{"formula": "Hg5 S2 Te4 Zn1", "sg": "No. 156", "xc": "LDA", "theoretical band gap [eV]": 0.00}
{"formula": "Cr5 Mo1", "sg": "No. 12", "xc": "r²SCAN", "D(E) averaged from about 0.2 eV below to about 0.2 eV above EF [states/eV per atom]": 0.632}
{"formula": "ilmenite-type cadmium metastannate", "xc": "r2SCAN+D3(BJ)", "theoretical band gap [eV]": 1.73, "observed": "band gap = 3.07 eV (ilmenite)"}
{"formula": "Cu1 Ni1 Rh1 Ti1", "sg": "No. 47", "xc": "GGA-PBEsol", "D(E) averaged from about 0.2 eV below to about 0.2 eV above EF [states/eV per atom]": 0.276, "avg. Fermi velocity vF [10⁵ m/s]": 2.978, "arithmetic mean of the Voigt and Reuss shear moduli [GPa]": 101.6, "isotropic Young's modulus in the Voigt–Reuss–Hill (VRH) scheme [GPa]": 262.9, "νH": 0.294, "isotropic aggregate VP [km/s]": 6.176}
{"formula": "Cs1 Ir3 Rb2 S6", "sg": "No. 8", "xc": "GW (G₀W₀@r2SCAN)", "theoretical band gap [eV]": 2.16}
{"formula": "N3 Ta4", "sg": "No. 139", "case": "ε = +2.4% along [001], all other strain components zero", "xc": "HSE", "softest optical mode frequency at q = 0 (negative if unstable) [1/cm]": 49.31}
{"formula": "Br2 S2 Zr1", "sg": "No. 12", "case": "(001) biaxial strain, ε = +2%", "xc": "r2SCAN+D3(BJ)", "elastic strain energy [meV/atom]": 5.519, "average in-plane stress (tensile positive) [GPa]": 1.631}
{"formula": "TiRhAl", "sg": "P63/mmc", "xc": "GGA-PBEsol", "volume [Å^3/atom]": 14.4}
{"formula": "C3 Si5", "sg": "No. 160", "xc": "HSE", "D(E) averaged from about 0.2 eV below to about 0.2 eV above EF [states/eV per atom]": 0.141}
{"formula": "Co2 Cu1 Ti3", "sg": "No. 123", "case": "(001) biaxial strain, ε∥ = +3%, ε⊥ = 0", "xc": "PET-OMat-S (machine-learned potential)", "softest optical mode frequency at q = 0 (negative if unstable) [1/cm]": 73.80}
{"formula": "Be1 Mn3 S4", "sg": "No. 8", "xc": "SevenNet-0+D3(BJ) (machine-learned potential)", "remark": "doubtful", "ΘD (elastic) [K]": 208.1}
{"formula": "Al2 Se4 Te1", "sg": "No. 87", "xc": "PET-OMAD-S (machine-learned potential)", "C44 [GPa]": 21.89, "largest normal-mode wavenumber at the simulation cell's Brillouin-zone center [1/cm]": 396.2, "mixing enthalpy with respect to I4/m Al2Se5 and I4/m Al2Te5 [meV/atom]": -88.04, "νH": 0.147, "isotropic aggregate VP [km/s]": 3.359, "vt (polycrystal) [km/s]": 2.161}
{"formula": "Zn2STe", "sg": "P3m1", "xc": "r2SCAN+D3(BJ)-ATM+SOC", "theoretical band gap [eV]": 0.46, "observed": "ZnS0.5Te0.5 (alloy): band gap = 2.36 eV"}
{"formula": "Ag2 Au7 Cu1", "sg": "No. 5", "xc": "BEEF-vdW", "theoretical band gap [eV]": 0.00}
{"formula": "3R-tungsten(IV) sulfide", "sg": "No. 160", "case": "[1-100] axis strained uniaxially by +1.2%", "xc": "r2SCAN+D3(BJ)", "volume [Å^3/atom]": 18.1, "observed": "unstrained WS2 (R3m): volume = 17.74 Å³/atom (diffraction)"}
{"formula": "Ga4 La1 Sr1", "sg": "No. 119", "xc": "HSE", "theoretical band gap [eV]": 0.00}